Calculated properties

At the HLE17 level, HfTiN2O in I4mm, No. 107 (remark: doubtful) shows a conduction-band effective mass of 0.44 m0.

According to AM05, the Hf-Mo-Zn compound HfMoZn4 in F-43m, No. 216 has a mean density of states in a window of roughly ±0.2 eV centred on EF of 0.489 states/eV per atom.

At the PET-MAD-S 1.6 (machine-learned potential) level, Sr4Ir4AlGaSi2 in I4mm shows a bulk modulus B0 of 54 GPa.

At the DFT-r2SCAN level, the Nb-Cu-Pt compound NbCu2Pt in P4/mmm, No. 123 (in the unit cell of NbRu2Pt) shows a mean density of states in a window of roughly ±0.2 eV centred on EF of 1.333 states/eV per atom, a mean Fermi velocity ⟨vF⟩ of 2.598 10⁵ m/s, a Drude plasma energy ħω_p averaged over directions of 4.994 eV, an in-plane Drude plasma frequency of 5.386 eV, an unscreened plasma frequency along c of 4.100 eV and a (ρλ)_avg over directions of 7.013 10⁻¹⁶ Ω m².

According to BLYP, the tantalum iridium silicide TaIrSi in F-43m, No. 216 has a bulk modulus B0 of 199 GPa.

According to MS1, the Zr-Au-Pd-Al compound ZrAuPdAl in F-43m, No. 216 (remark: doubtful: it includes the strain energy of another functional's geometry) has an enthalpy of formation of -0.82 eV/atom.

According to OFR2, the magnesium cadmium mercury telluride Mg2Cd2HgTe5 in Imm2, No. 44 (biaxially strained by -1.6% in the (100) plane) has a calculated minimum vertical band gap of 1.142 eV.

At the DD-RSH-CAM+SOC level, ScAsO3 in R3m, No. 160 shows a calculated E_gap of 6.91 eV.

According to DFT-r2SCAN, B4PAsSb2 in Pmm2, No. 25 (P = 6 GPa) has a cell parameter a of 3.450 Å, a lattice parameter b of 3.453 Å, a c-axis lattice parameter of 9.827 Å, a crystal density of 5.570 g/cc, an average nearest-neighbor distance of 2.092 Å and a shortest P–X distance (X in the first shell) of 2.013 Å.

According to PET-OMAD-S (machine-learned potential), the cadmium magnesium sulfide CdMg2S3 in I-4m2, No. 119 has a c44 of 25.32 GPa, a νH of 0.364, a polycrystalline longitudinal sound velocity of 5.121 km s⁻¹, an aggregate shear-wave velocity VS of 2.367 km s⁻¹ and a θD from the mean sound velocity of 278.2 K.

According to DFT-PBEsol, the Mn-Fe-In-Ga compound Mn2Fe2InGa3 in Fmmm, No. 69 (remark: not the ground state) has an enthalpy of formation of 0.02 eV/atom.

According to DFT-r2SCAN, the cobalt aluminum germanide Co4Al3Ge in Pmmm, No. 47 has an enthalpy of formation of -0.41 eV/atom.

At the DFT-PBEsol level, InGa2N2As in P3m1, No. 156 ((10-10)-plane biaxial strain: +3.6%, cell clamped out of plane) (remark: without LO-TO splitting) shows a top zone-centre optical mode of 572 1/cm.

According to HSEsol, the lead mercury tin sulfide Pb2HgSn3S6 in C2/m, No. 12 has a calculated E_gap of 0.56 eV.

At the DFT (LDA) level, Al2TaNbS8 in Immm shows a mean density of states in a window of roughly ±0.4 eV centred on EF of 0.192 states/eV per atom.

According to rMS-RPBEl, TaNi2 in P6/mmm has a cell volume per atom of 12.8 Å³ per atom. In experiments on TaNi2 (I4/mmm), the volume is 13.23 Å³/atom (diffraction).

At the DFT-r2SCAN level, the cesium rubidium potassium bromide CsRbK2Br4 in P2/m, No. 10 shows a calculated E_gap of 4.89 eV.

According to mBEEF, IrCoSi2 in Pmn21 (remark: doubtful: it includes the strain energy of another functional's geometry) has an enthalpy of formation of -0.53 eV/atom.

At the DFT-r2SCAN level, Ti3B4 in Immm shows an electron-phonon coupling constant λ of 0.224 and an electronic mean free path at T = 300 K of 12.00 nm.

According to DFT-PBEsol, the Ti-Zr compound TiZr5 in C2/m, No. 12 (remark: without LO-TO splitting) has a top zone-centre optical mode of 179 1/cm.

According to PBEsol0, spinel Ni2GeO4 has a cell volume per atom of 9.7 Å³ per atom.

According to DFT-HSE06, the scandium indium nitride ScIn4N5 in I4/m, No. 87 has a calculated minimum vertical band gap of 2.373 eV.

At the DFT-HSE06 level, the La-Pt-Sn compound LaPtSn in P-6m2, No. 187 (biaxially strained by -3.6% in the (11-20) plane) shows a softest optical mode frequency at q = 0 (negative if unstable) of 88.96 1/cm.

According to DFT-PBEsol, the scandium niobium oxide ScNbO4 in P2_1/c, No. 14 has a conduction-band effective mass of 0.68 m0.